DFT results

According to r2SCANh, Zn4Be12PoSe15 (space group Cm) has a theoretical smallest valence-to-conduction band separation at the same k-point of 3.18 eV, a theoretical SOC-corrected band gap of 2.78 eV, a mass density of 4.84 g/cm3 and an E_hull (compound itself excluded from the hull) of 47 meV atom⁻¹. At the DD-RSH-CAM level, orthorhombic C1 O2 (space group Cmce) shows a theoretical DD-RSH-CAM direct–fundamental gap difference Eg,dir − Eg of 0.67 eV. At the HSE level, rhombohedral In1 O3 Sc1 (space group R3c) shows a theoretical smallest valence-to-conduction band separation at the same k-point of 4.44 eV and a theoretical SOC-corrected band gap of 4.44 eV. According to r²SCAN, orthorhombic CaNbO3(100) surface has a work function of 2.9 eV. At the r²SCAN level, monoclinic As1 Cr4 Te15 V16 (space group Pm) shows a formation energy per atom of -0.5 eV per atom. According to r²SCAN, orthorhombic Mo1 Se4 W1 (space group Cmc2_1) has a mass density of 6.88 g/cm3, an E_hull (compound itself excluded from the hull) of 8 meV atom⁻¹ and an atomisation energy per atom of 4.63 eV per atom. According to HSE, trigonal Ba3 Ca2 Cu6 Mg6 P12 Sr4 (space group P-3) has a theoretical smallest valence-to-conduction band separation at the same k-point of 1.50 eV and a mass density of 3.94 g/cm3. According to r²SCAN, KPd2Ge (space group P63/mmc) has an incompressibility of 43 GPa. At the r2SCAN+rVV10 level, rhombohedral Cu1 Ge3 Se4 (space group R-3m) shows a modulus of rigidity of 17 GPa and a Young's modulus E of 44 GPa. According to r²SCAN, tetragonal Ag1 Cd1 Ge1 Li1 S4 (space group I-4) has a mass density of 4.03 g/cm3, an E_hull (compound itself excluded from the hull) of -1 meV atom⁻¹ and an atomisation energy per atom of 3.38 eV per atom. At the r²SCAN level, orthorhombic B3 Ge1 Ta2 (space group Cmcm) shows a volume of 11 Å³/atom. At the HSE level, orthorhombic Mo2 O8 Sm1 Tl1 (space group Pbcn) (remark: 4f levels left out) shows a theoretical smallest valence-to-conduction band separation at the same k-point of 4.27 eV and a theoretical SOC-corrected band gap of 4.06 eV. At the r²SCAN level, Ca3MoO6 (space group R-3) shows a mass density of 3.76 g/cm3, an E_hull (compound itself excluded from the hull) of -1 meV atom⁻¹ and an atomisation energy per atom of 5.83 eV per atom. According to r²SCAN, hexagonal Ba2 Mg1 O9 Sr1 Ta2 (space group P6_3/mmc) has a formation energy per atom of -3.3 eV per atom. At the r²SCAN level, GdCu18In9Ga8O36 (space group P-3m1) shows a modulus of rigidity of 45 GPa and a Young's modulus E of 123 GPa. At the r2SCAN+rVV10 level, hexagonal As1 B4 P3 (space group P6_3mc) shows a theoretical band gap of 1.0 eV. According to r²SCAN, tetragonal Ge5 S8 Te2 (space group I-4) has an E_hull (compound itself excluded from the hull) of 29 meV atom⁻¹. At the r2SCAN+U+rVV10 level, triclinic As2 Cs2 Li2 Mn2 Ni3 O14 (space group P-1) shows a mass density of 4.73 g/cm3. At the r²SCAN level, Th2ScSi2 (space group P4/mbm) shows a formation energy per atom of -0.7 eV per atom. At the r²SCAN level, orthorhombic B16 Ir1 Ru7(120) surface (space group Pmm2) shows a specific surface energy of 1.9 J/m^2. According to HSE, triclinic Lu3 O7 Ta1 (space group P1) has a theoretical smallest valence-to-conduction band separation at the same k-point of 5.11 eV. According to DD-RSH-CAM with spin-orbit coupling, chalcopyrite AgAlS2 (space group I-42d) has a theoretical DD-RSH-CAM direct–fundamental gap difference Eg,dir − Eg of 0.00 eV. According to r²SCAN, rhombohedral C3 Ta2 (space group R-3m) has a mass density of 11.82 g/cm3, an E_hull (compound itself excluded from the hull) of 436 meV atom⁻¹, an atomisation energy per atom of 7.87 eV per atom and a D(EF) of 0.38 per eV per atom. Experimentally, Ba2Cu2ThS5 (C2/m) has a band gap of 1.86 eV (single crystal, single-crystal optical measurement). At the HSE level, Ba2Cu2ThS5 (space group C2/m) shows a theoretical smallest valence-to-conduction band separation at the same k-point of 1.83 eV and a theoretical SOC-corrected band gap of 1.72 eV. At the r²SCAN level, RhPt6Ge (space group Amm2) (remark: the magnetic order is undecided) shows a largest site-resolved magnetic moment of 1.00 μ_B, a saturation magnetic polarisation Js of 0.15 T, an unsigned degree of spin polarisation at EF of 14 % and an energy of the lowest non-ferromagnetic order relative to the ferromagnetic state of 3 meV per magnetic atom. Measurements on Cu2 Pb1 S4 Si1 (α, trigonal) find a band gap of 1.69 eV. At the HSE level, orthorhombic Cu2 Pb1 S4 Si1 (space group Pmn2_1) shows a theoretical band gap of 2.2 eV. At the r²SCAN level, ordered spinel Li2MgMn3O8 shows a formation energy per atom of -2.3 eV per atom. According to a learned potential (on structures that it relaxed and DFT didn't), orthorhombic Co3 O8 P2 (space group Cmce) (ion: Cu, by: interstitial, directions: 1) has a MLFF-predicted migration energy Em of Cu_i along the easiest route of 1.64 eV. At the r²SCAN level, orthorhombic Co3 Ga2 Pt7 (space group Immm) shows a magnetization M of 0.6 μ_B/atom. At the the study of a defect (r2SCAN, against HSE06's band edges) level, a H interstitial defect in tetragonal As4 Mg1 Si2 Zn1 (space group I-4) shows an energy of formation of the defect with the Fermi energy at the gap centre, in the growth limit that favours it of 1.75 eV. At the r²SCAN level, the (100) surface of CaTcSiO5 (space group C2/c) (on: cation) (remark: with the H2O split) shows an adsorption energy E_ads of H2O on a surface metal or metalloid cation of -1.69 eV and a cation-site adsorption energy of H2O relative to that of NH3 of -0.05 eV. According to r2SCAN+rVV10, 4H-SnS2 has an interlayer slip barrier per unit area of 1.51 meV/Å^2 and a sliding energy barrier (higher value if there are two interlayer gaps) of 1.51 meV/Å^2.